DFT results

When monoclinic Na₂O₇Ti₃ (space group P2₁/m, no. 11) is calculated with PET-OMAD, harmonic, on a structure that the potential relaxed and DFT didn't (remark: without LO-TO splitting), the top zone-centre optical mode is 886 1/cm.

We ran r2SCAN-L on rock-salt PbSe (space group Fm3̄m, no. 225) and found that its lattice parameter a is 6.195 angstrom. Measurements on PbSe (Fm-3m) find a = 6.117 Å (cubic).

When TbPO4 (space group I41/amd) is calculated with r2SCAN0, the bulk modulus B is 161 GPa.

When CdCl2-type Cl₂Co (space group R3̄m, no. 166) is calculated with GGA-PBEsol, the optical dielectric constant is 11.5.

We ran MS2 on pyrite-type OsTe₂ and found that its formation energy is -0.1 eV/atom.

When orthorhombic Ba₄O₁₀Ru₃ (space group Cmce, no. 64) is calculated with r²SCAN, the cohesive energy (Ec) is 5.41 eV/atom.

We ran G0W0 from r2SCAN, plus r2SCAN's shift by spin-orbit coupling on BGO (Bi₄Ge₃O₁₂) (on the r2SCAN structure) and found that its calculated smallest direct gap is 5.21 eV. Measurements on it find a band gap of 4.1 eV (eulytite, 298 K, approximate).

We ran DFT-LDA on C40 Si₂Ta and found that its lattice parameter a is 4.732 angstrom and its c-axis lattice parameter is 6.517 angstrom. Experiment gives it a = 4.783, c = 6.565 Å (hexagonal).

When Ba4B11O20F (space group Cmc21) is calculated with HSEsol, the lattice parameter a is 18.734 angstrom, the b is 10.640 angstrom and the c-axis lattice parameter is 8.581 angstrom. Experiment gives Ba4B11O20F (Cmc21) a = 18.811, b = 10.715, c = 8.603 Å (296 K, diffraction, on the paper's own axes).

We ran PBE+D3 on 1T-CrTe2 (space group P-3m1) (remark: D3 may have made this false) and found that its longitudinal elastic wave velocity is 3.36 km s⁻¹, its transverse elastic wave velocity is 1.84 km s⁻¹ and its Debye temperature is 208 K.

We ran B3LYP on Ni2P (space group P-62m) and found that its average volume per atom is 11 Å^3/atom. In experiments on Ni2P (P-62m), the volume is 11.17 Å³/atom (diffraction).

When CCr₂Ge MAX phase is calculated with GGA-PBE, the Cr spin moment is 0.74 Bohr magnetons.

We ran B3LYP on tetragonal Cd₃P₂ and found that its average volume per atom is 25 Å^3/atom. As measured, Cd3P2 (Pn-3m) has a volume of 22.25 Å³/atom (diffraction).

When K2Ca(CO3)2 (space group R-3m) is calculated with r2SCANh, the elastic stiffness c33 is 54.9 GPa, the elastic stiffness c44 is 14.1 GPa and the elastic stiffness c66 is 44.4 GPa.

We ran r2SCANh on willemite-type GeO₄Zn₂ and found that its lattice parameter a is 14.218 angstrom and its c-axis lattice parameter is 9.497 angstrom. In the lab, GeO4Zn2 (R-3) shows a = 14.27, c = 9.581 Å (diffraction).

We ran rev-vdW-DF2 on CsCl-type AlCo and found that its bulk modulus B is 187 GPa. Measurements on it find a bulk modulus of 162 GPa (CsCl type).

We ran OFR2 on L12 Fe₃Pt (space group Pm3̄m, no. 221) and found that its magnetic moment per atom is 2.1 μB/atom. When Fe3Pt (Pm-3m) is measured, the saturation moment per atom is 2.2 μB (Cu3Au (L1_2) type, ordered, extrapolated to 0 K, magnetization).

We ran rVV10 on double perovskite Ba2MgWO6 (space group Fm-3m) and found that its average volume per atom is 14 Å^3/atom. When it is measured, the volume is 13.32 Å³/atom (diffraction).

When 2H-MoSe₂ is calculated with B3LYP (remark: it relaxed far from the starting structure), the average volume per atom is 32 Å^3/atom.

We ran rVV10 on spinel CuS₄V₂ and found that its longitudinal elastic wave velocity is 5.88 km s⁻¹, its transverse elastic wave velocity is 2.91 km s⁻¹ and its Debye temperature is 375 K.

When orthorhombic BRe₃ (space group Cmcm, no. 63) is calculated with rVV10, the formation energy is -0.2 eV/atom.

When hexagonal B₂Nd₃Ni₁₃ (space group P6/mmm, no. 191) is calculated with RPBE, the longitudinal elastic wave velocity is 5.19 km s⁻¹, the transverse elastic wave velocity is 2.81 km s⁻¹ and the Debye temperature is 389 K. In the lab, B2Nd3Ni13 (P6/mmm) shows a Debye temperature of 285.9 K (calorimetric).

We ran rev-vdW-DF2 on C14 Laves phase Cr₂Ti and found that its magnetic moment per atom is 0.0 μB/atom.

We ran B3LYP on L12 Pt₃Sc (space group Pm3̄m, no. 221) and found that its formation energy is -1.2 eV/atom. When Pt3Sc (Pm-3m) is measured, the formation enthalpy is -380 kJ/mol, or -0.98 eV/atom.

When ferruccite (NaBF4) (space group Cmcm) is calculated with rVV10, the average volume per atom is 12 Å^3/atom. Measurements on it find a volume of 12.11 Å³/atom (diffraction).

When cubic HLi (space group Fm3̄m, no. 225) is calculated with r²SCAN (remark: of the electrons alone, at long wavelengths), the refraction index is 1.97 and the birefringence Δn is 0.000. Experimentally, it has a refractive index of 1.9 (prism indices at 436-589 nm extrapolated to infinite wavelength).

When D022 Al₃Ta is calculated with RPBE, the lattice parameter a is 3.883 angstrom and the c-axis lattice parameter is 8.614 angstrom. In experiments on it, a = 3.84, c = 8.56 Å (DO22).

When pyrite-type As₂Si is calculated with revPBE+D3, the calculated energy gap is 0.0 eV.

We ran B3LYP on orthorhombic O₁₈Se₅Sr₂V₃ (space group Pnma, no. 62) (on the r2SCAN+U structure) and found that its calculated energy gap is 4.1 eV.

We ran SCAN on Th3P4-type La₃S₄ and found that its formation energy is -2.5 eV/atom. As measured, it has a formation enthalpy of -401 kcal/mol (298 K).

When rhombohedral C₂K₂MgO₆ (space group R3̄m, no. 166) is calculated with RPBE, the formation energy is -1.8 eV/atom.

We ran GGA-PBEsol on rhombohedral Cl₃CsGe (space group R3m, no. 160) and found that its formation energy is -1.4 eV/atom.